First-principles data

formula  symmetry  case  theory  remark  result  experiment
Pt2CoIrSi8  R3m  -  PW91  doubtful: it includes the strain energy of another functional's geometry  E_f -0.39 eV/atom  -
fluorite-type cobalt disilicide  Fm-3m  uniaxially strained by +3% along [110]  LDA  -  lowest Γ-point phonon frequency excluding acoustic modes (imaginary reported as negative) 316.5 cm-1  -
anatase titania  -  +2% biaxial strain parallel to (001)  PET-MAD-S 1.6+D3(BJ) (machine-learned potential)  -  strain-induced change in total energy 8.210 meV atom⁻¹; average of the two in-plane principal stresses (tension taken as positive) 5.833 GPa  -
CdI2  -  sheet, +2% biaxial strain in its plane  PBEsol  -  CBM depth below vacuum 3.92 eV  -
Gd2Ni2Cd  P4/mbm  -  PBE+U  -  net spin moment 2.93 μB/atom  -
alpha-cristobalite GeO2  P41212  -  PBEsol  -  volume per atom 14.9 Å^3/atom  GeO2 (P42/mnm): volume = 9.20 Å³/atom (diffraction)
ordered InP0.5As0.5  R3m  -  r²SCAN+D4  -  E_f -0.37 eV/atom  -
orthorhombic lithium manganese(III) oxide  -  (010) plane strained biaxially by +1.5%, remaining dimensions unchanged  r2SCAN  -  maximum local spin moment 3.623 Bohr magnetons; strain-induced change in total energy 4.102 meV atom⁻¹; average of the two in-plane principal stresses (tension taken as positive) 5.155 GPa  unstrained LiMnO2 (Pmmn): ordered moment = 3.69 μB (for Mn, 11 K, neutron powder diffraction)
rhombohedral sodium niobium oxide  R3c  uniaxially strained by -1.5% along [0001]  optB86b-vdW  -  theoretical energy gap 2.79 eV  unstrained NaNbO3 (perovskite, Pbcm): band gap = 3.3 eV
sodium lanthanum titanate  I-42m  +2.4% biaxial strain parallel to (001)  PBEsol  -  volume per atom 11.8 Å^3/atom  -
cubic titanium monocarbide  -  -  LDA  -  E_f -0.95 eV/atom  formation enthalpy = -184.5 kJ/mol (298 K)
MoRu  P-6m2  +1.6% biaxial strain parallel to (0001)  PET-MAD-S 1.6 (machine-learned potential)  -  volume per atom 14.9 Å^3/atom  -
indium(III) phosphide  -  +1% biaxial strain parallel to (001)  PBE+D3  -  volume per atom 26.4 Å^3/atom  unstrained InP (F-43m): volume = 25.41 Å³/atom (diffraction)
hcp Y  P63/mmc  -  PBEsol  -  lattice parameter a 3.598 angstrom; cell length c 5.598 angstrom; ρ 4.705 g/cm^3; mean nearest-neighbor separation 3.485 angstrom  a = 3.65, c = 5.73 Å (hcp, 298 K), density = 4.469 g/cm³ (hcp, 300 K)
HfFeSb  Pmc21  -  PBE  -  theoretical k-mesh bandgap (can be wider than the actual bandgap, values under 0.1 eV given as 0) 0.00 eV  -
SnSSe  P2/m  +3% uniaxial strain along [001], other dimensions held  MACE-MPA-0+D3(BJ) (machine-learned potential)  -  lowest Γ-point phonon frequency excluding acoustic modes (imaginary reported as negative) 62.48 cm-1  -
MgCd2Hg3S6  P3m1  -  PBEsol  -  E_f -0.53 eV/atom  -
magnesium metatitanate  C2/m  (001) plane strained biaxially by +4.5%, remaining dimensions unchanged  PBEsol  -  theoretical energy gap 2.82 eV  unstrained MgTiO3 (R-3): band gap = 3.7 eV (298 K)
ordered PbCdS1.75Se0.25  Cm  -  PET-MAD-S 1.6 (machine-learned potential)  -  volume per atom 29.1 Å^3/atom  -
Pb3ZrTi2O9  P4mm  -  rev-vdW-DF2  -  volume per atom 13.3 Å^3/atom  -
Cu3Zn  R-3m  -  PBEsol  -  theoretical energy gap 0.00 eV  -
ErMnSi2  Immm  -  PBE  -  E_f -0.56 eV/atom  -
lithium hexafluoroaurate  R-3  -  LDA  -  lowest Γ-point phonon frequency excluding acoustic modes (imaginary reported as negative) 172.1 cm-1  -
CsCl-type CuPd  -  +2% biaxial strain parallel to (001)  MEAM (force field)  without LO-TO splitting  maximum zone-center phonon frequency (no LO-TO splitting) 176 cm-1  -